Computed values

Crystal & Symmetry & Case & Method & Remark & Result & measured \\
\hline
gamma-copper monoiodide & - & external pressure of 1 GPa & GW (G0W0 from PBE) & - & theoretical band-gap energy 2.21 eV & CuI (F-43m) at ambient pressure: band gap = 2.95 eV (298 K) \\
AlAs$_2$BaCu & I-4m2 & - & PBEsol & - & bulk modulus 63 GPa & - \\
ordered Pt$_2$Ge$_{0.5}$Si$_{0.5}$ & P4mm & - & r²SCAN & - & formation enthalpy -0.45 eV per atom & - \\
AlSb & F-43m & +2% biaxial strain in the (111) plane, other dimensions held & HSEsol & - & theoretical minimum direct band gap 1.685 eV & unstrained AlSb (F-43m): smallest direct gap = 2.3 eV \\
Y3As2Se & C2/m & - & optB88-vdW & - & density of electronic states g(E) within roughly 0.4 eV on either side of the Fermi level 0.295 states/eV per atom & - \\
AlNbPt$_2$ & P4/mmm & - & r²SCAN & without LO-TO splitting & ω$_{max}$(Γ) 328 1/cm & - \\
ordered SnSe$_{0.6}$Te$_{0.4}$ & Immm & - & SCAN+rVV10 & - & volume 28.8 Å³/atom & - \\
RuIrAu2 & I-4m2 & - & SevenNet-0 (machine-learned potential) & - & lowest zone-center optical phonon frequency (negative if imaginary) -80.68 1/cm & - \\